Compound	Space group	Case	measured	Theory	Remark	Result
Au2Lu	P6/mmm	+2.4% uniaxial strain along [0001]	-	r2SCAN	-	lattice constant a 4.642 Å; lattice constant c 3.354 Å; density 15.09 g/cm³; mean distance to the nearest neighbour 2.841 Å; shortest distance from Au to its first shell of neighbours 2.680 Å; longest distance from Au to its first shell of neighbours 2.680 Å
TaV8	I4/mmm	+1.5% biaxial strain in the (001) plane	-	r2SCAN	-	lattice constant a 9.229 Å; lattice constant c 2.977 Å; density 7.708 g/cm³; mean distance to the nearest neighbour 2.542 Å; shortest distance from Ta to its first shell of neighbours 2.726 Å; longest distance from Ta to its first shell of neighbours 3.127 Å
As2S3	P-1	-1% biaxial strain in the (001) plane	As2S3 (P-1): a = 5.758, b = 8.717, c = 10.268 Å (single crystal, single-crystal X-ray diffraction, on the paper's own axes); unstrained As2S3 (orpiment, P21/c): density 3.5 g/cm³	HSE06+D3	-	lattice constant a 5.741 Å; lattice constant b 8.768 Å; lattice constant c 10.71 Å; density 3.233 g/cm³; mean distance to the nearest neighbour 2.249 Å; shortest distance from As to its first shell of neighbours 2.242 Å
Al2AgNi	Fm-3m	-	-	r2SCAN	-	lattice constant a 6.048 Å; density 6.620 g/cm³; mean distance to the nearest neighbour 2.619 Å
Ru7MnTa4Hf4	P-43m	-	-	PBEsol	-	lattice constant a 6.318 Å; density 14.48 g/cm³; mean distance to the nearest neighbour 2.721 Å
CoPtNi2Si4	Pm	+2% uniaxial strain along [100]	-	r2SCAN	-	lattice constant a 5.312 Å; lattice constant b 3.307 Å; lattice constant c 5.763 Å; density 7.934 g/cm³; mean distance to the nearest neighbour 2.294 Å; shortest distance from Co to its first shell of neighbours 2.297 Å
Co2Zr8N	C2/m	-1.2% uniaxial strain along [010]	-	r2SCAN	-	lattice constant a 16.05 Å; lattice constant b 3.254 Å; lattice constant c 7.961 Å; density 6.919 g/cm³; mean distance to the nearest neighbour 2.446 Å; shortest distance from Zr to its first shell of neighbours 2.230 Å
Zn3PbSe4	R3m	-	-	r2SCAN	-	lattice constant a 4.057 Å; lattice constant c 43.81 Å; density 5.737 g/cm³; mean distance to the nearest neighbour 2.511 Å
Al2ScN3	Amm2	-	-	HSE06	-	lattice constant a 4.298 Å; lattice constant b 3.408 Å; lattice constant c 18.01 Å; density 3.549 g/cm³; mean distance to the nearest neighbour 1.956 Å
SnTe2	R-3m	at 2 GPa	-	r2SCAN+D3(BJ)	-	lattice constant a 4.138 Å; lattice constant c 54.61 Å; density 6.900 g/cm³; mean distance to the nearest neighbour 2.954 Å; mean distance from the Te site to its 3 nearest neighbours 2.956 Å
Al5B2P2As5	R3m	+3% biaxial strain in the (0001) plane	-	r2SCAN	-	lattice constant a 3.914 Å; lattice constant c 65.05 Å; density 3.424 g/cm³; mean distance to the nearest neighbour 2.302 Å; shortest distance from P to its first shell of neighbours 2.333 Å; longest distance from P to its first shell of neighbours 2.386 Å
C5H12Cl2N2Pd	P212121	at 1.5 GPa	C5H12Cl2N2Pd (P212121): a = 7.213, b = 10.595, c = 11.664 Å (150 K, diffraction, on the paper's own axes)	r2SCAN+rVV10	-	lattice constant a 6.970 Å; lattice constant b 9.783 Å; lattice constant c 11.50 Å; density 2.350 g/cm³; mean distance to the nearest neighbour 1.228 Å; shortest distance from Cl to its first shell of neighbours 2.243 Å
AlZnLa	P63mc	-	-	r2SCAN	-	lattice constant a 4.612 Å; lattice constant c 7.772 Å; density 5.364 g/cm³; mean distance to the nearest neighbour 2.849 Å; shortest distance from Zn to its first shell of neighbours 2.708 Å; longest distance from Zn to its first shell of neighbours 2.708 Å
La3Pd4Zn4	Immm	-	a = 14.407, b = 7.436, c = 4.195 Å (single crystal, single-crystal X-ray diffraction, on the paper's own axes)	r2SCAN	-	lattice constant a 4.203 Å; lattice constant b 7.427 Å; lattice constant c 14.43 Å; density 8.143 g/cm³; mean distance to the nearest neighbour 2.735 Å
Sn3Si13	R3m	-	-	r2SCAN	-	lattice constant a 3.992 Å; lattice constant c 78.60 Å; density 3.312 g/cm³; mean distance to the nearest neighbour 2.393 Å
AlV4B5	Amm2	at 4.5 GPa	-	r2SCAN	-	lattice constant a 2.940 Å; lattice constant b 2.999 Å; lattice constant c 21.12 Å; density 5.078 g/cm³; mean distance to the nearest neighbour 2.020 Å; shortest distance from V to its first shell of neighbours 2.154 Å
BiSbSeTe2	C2	at 2 GPa	-	PBEsol	doubtful: the k-mesh, or the interpolation on it, may be too coarse	lattice constant a 10.17 Å; lattice constant b 7.682 Å; lattice constant c 7.550 Å; density 7.866 g/cm³; mean distance to the nearest neighbour 2.850 Å; shortest distance from Te to its first shell of neighbours 2.920 Å
Nb2PtS4Se2	C2/m	-1.2% biaxial strain in the (010) plane	-	r2SCAN+D3(BJ)	-	lattice constant a 12.03 Å; lattice constant b 3.318 Å; lattice constant c 9.817 Å; density 6.239 g/cm³; mean distance to the nearest neighbour 2.419 Å; shortest distance from S to its first shell of neighbours 2.315 Å
Sn4Cu2Ni	R-3m	-1.5% biaxial strain in the (0001) plane	-	r2SCAN	-	lattice constant a 4.144 Å; lattice constant c 27.04 Å; density 8.181 g/cm³; mean distance to the nearest neighbour 2.578 Å; shortest distance from Ni to its first shell of neighbours 2.505 Å; longest distance from Ni to its first shell of neighbours 2.637 Å
Ti2Hf4SiGe3	Amm2	-1.2% uniaxial strain along [100]	-	r2SCAN	-	lattice constant a 3.693 Å; lattice constant b 9.775 Å; lattice constant c 9.752 Å; density 9.960 g/cm³; mean distance to the nearest neighbour 2.625 Å; shortest distance from Ge to its first shell of neighbours 2.523 Å
C6HF5O	Cc	-1% uniaxial strain along [100]	-	r2SCAN+D3(BJ)	-	lattice constant a 20.94 Å; lattice constant b 5.662 Å; lattice constant c 16.20 Å; density 2.134 g/cm³; mean distance to the nearest neighbour 1.280 Å; shortest distance from O to its first shell of neighbours 0.968 Å
Mo2WS2Se4	Cm	-	-	HSE06+D3	-	lattice constant a 15.95 Å; lattice constant b 3.226 Å; lattice constant c 7.462 Å; density 7.181 g/cm³; mean distance to the nearest neighbour 2.449 Å; β of the conventional cell 114.4 °
Bi2AlGa	Pmm2	+1.5% biaxial strain in the (001) plane	-	r2SCAN	-	lattice constant a 4.577 Å; lattice constant b 4.577 Å; lattice constant c 18.70 Å; density 6.545 g/cm³; mean distance to the nearest neighbour 2.768 Å; shortest distance from Ga to its first shell of neighbours 2.766 Å
C18H12N4	P-1	at 0.5 GPa	C18H12N4 (P-1): a = 6.389, b = 7.608, c = 8.311 Å (single crystal, 295 K, single-crystal X-ray diffraction, on the paper's own axes)	HSE06+D3	-	lattice constant a 6.333 Å; lattice constant b 7.397 Å; lattice constant c 8.018 Å; density 1.338 g/cm³; mean distance to the nearest neighbour 1.139 Å; shortest distance from H to its first shell of neighbours 1.081 Å
CuAg2PO4	P1	-	-	HSE06	-	lattice constant a 4.939 Å; lattice constant b 4.923 Å; lattice constant c 5.481 Å; density 5.846 g/cm³; mean distance to the nearest neighbour 1.782 Å; shortest distance from Ag to its first shell of neighbours 2.323 Å
NiGe	C2/m	-	-	r2SCAN	-	lattice constant a 11.68 Å; lattice constant b 3.783 Å; lattice constant c 4.895 Å; density 8.224 g/cm³; mean distance to the nearest neighbour 2.408 Å; β of the conventional cell 101.2 °
Al7Cu2Ni5	Cmmm	-	-	PBEsol	-	lattice constant a 4.062 Å; lattice constant b 28.42 Å; lattice constant c 2.912 Å; density 6.021 g/cm³; mean distance to the nearest neighbour 2.480 Å
21H-SiC	-	+1.5% biaxial strain in the (0001) plane	unstrained SiC (phase not stated): density 3.21 g/cm³ (pore-free); unstrained SiC (α, 19-layer, P3m1): a = 3.073, c = 47.75 Å	r2SCAN	-	lattice constant a 3.125 Å; lattice constant c 52.72 Å; density 3.136 g/cm³; mean distance to the nearest neighbour 1.892 Å; shortest distance from C to its first shell of neighbours 1.890 Å; longest distance from C to its first shell of neighbours 1.909 Å
C2Cl6Se	P21/m	at 3 GPa	-	r2SCAN+D3(BJ)	-	lattice constant a 6.118 Å; lattice constant b 9.343 Å; lattice constant c 6.726 Å; density 2.737 g/cm³; mean distance to the nearest neighbour 1.801 Å; mean distance from the Cl site to its first shell of neighbours 1.919 Å
PdVTa	P4mm	at 1.5 GPa	-	r2SCAN	-	lattice constant a 3.162 Å; lattice constant c 9.207 Å; density 12.21 g/cm³; mean distance to the nearest neighbour 2.659 Å; shortest distance from Ta to its first shell of neighbours 2.694 Å; longest distance from Ta to its first shell of neighbours 3.209 Å
Sr2AlNbO6	Fm-3m	+1.2% uniaxial strain along [111]	unstrained Sr2AlNbO6 (Fm-3m): a = 7.779 Å (295 K, X-ray powder diffraction)	HSE06	-	lattice constant a 7.788 Å; density 5.500 g/cm³; mean distance to the nearest neighbour 2.089 Å; shortest distance from Sr to its first shell of neighbours 2.740 Å; longest distance from Sr to its first shell of neighbours 2.774 Å; mean transverse strain -0.255 %
IrNb5	Cmmm	at 12 GPa	-	r2SCAN	-	lattice constant a 4.495 Å; lattice constant b 9.628 Å; lattice constant c 4.523 Å; density 11.14 g/cm³; mean distance to the nearest neighbour 2.752 Å; shortest distance from Nb to its first shell of neighbours 2.749 Å